DFT results

With PET-OMat-S (machine-learned potential), we obtain for tetragonal LuNi2Ge2 (I4/mmm, #139) a lowest optical phonon at the zone centre (negative if imaginary) of 76.13 cm⁻¹.
With PBE, we obtain for tetragonal Ba2CeWS6 (P4/mmm, #123) (remark: doubtful: it includes the strain energy of another functional's geometry) a formation energy of -1.37 eV per atom.
With PBE, we obtain for trigonal CoAuCu (P3m1, #156) a density of states within about 0.4 eV of the Fermi level of 0.927 states/eV per atom and a largest spin moment on one atom of 1.837 μB.
With SevenNet-0 (machine-learned potential), we obtain for Mg2ZnO3 (C2/m) (-3% biaxial strain in the (001) plane) an energy relative to the unstrained cell of 16.55 meV/atom and a mean in-plane stress, positive in tension of -9.508 GPa.
With PET-OMat-S+D3(BJ) (machine-learned potential), we obtain for LuBi2O4Cl (P4/mmm) a volume of 16.2 Å³ per atom. Measurements on it find a volume of 16.18 Å³/atom (diffraction).
With RPBE, we obtain for K2Zn3P2Br2 (Ima2) (+3% shear strain between [001] and [100]) an electron effective mass of 0.29 electron masses.
Calculations on tetragonal La3Ti2N3O4 (I-4m2, #119) (ε_[110] = -1%, uniaxial) with MACE-MPA-0 (machine-learned potential) yield an energy relative to the unstrained cell of 0.994 meV/atom and a uniaxial stress, positive in tension of -2.367 GPa.
Calculations on wurtzite cuprous chloride (P63mc, #186) with GW (G0W0 from PBE) yield a calculated band gap of 1.50 eV. As measured, CuCl (F-43m) has a band gap of 3.4 eV (4 K).
With LAK, we obtain for tetragonal PtNiAs (P4/nmm, #129) (same cell size and shape as RhNiAs) a density of states within about 0.2 eV of the Fermi level of 0.602 states/eV per atom.
With LDA, we obtain for hexagonal NbWS4 (P-6m2, #187) a formation energy of -1.14 eV per atom.
Calculations on a free-standing 2D crystal of ordered PtS0.5Se1.5 (in-plane ε_xx = ε_yy = +2%) with PBEsol yield a mean distance to the nearest neighbour of 2.457 Å, a height between the outermost atoms of 2.586 Å, a shortest distance from S to its first shell of neighbours of 2.403 Å and a longest distance from S to its first shell of neighbours of 2.421 Å.
With LDA, we obtain for trigonal ordered In0.5Al0.5N (P3m1, #156) a volume of 12.5 Å³ per atom.
With PET-OMat-S (machine-learned potential), we obtain for trigonal CdZn2S3 (P3m1, #156) (ε_biax = -1.6% in the (0001) plane) an energy relative to the unstrained cell of 4.127 meV/atom and a mean in-plane stress, positive in tension of -1.935 GPa.
With PBEsol, we obtain for rhombohedral Li8HfO6 (R-3, #148) (+1.6% biaxial strain in (0001), no Poisson relaxation) an energy relative to the unstrained cell of 3.053 meV/atom and a mean in-plane stress, positive in tension of 3.619 GPa.
With PBE, we obtain for trigonal Ga3P2As (P3m1, #156) a shear modulus (Hill average) of 47.50 GPa, a Young's modulus (Hill average) of 116.5 GPa, an elastic constant C11 of 142.0 GPa, an elastic constant C12 of 39.81 GPa and an elastic constant C13 of 31.19 GPa.
With PET-OMat-S+D3(BJ) (machine-learned potential), we obtain for AuAl5S8 (F-43m) (remark: without LO-TO splitting) a highest zone-center phonon of 480 cm⁻¹.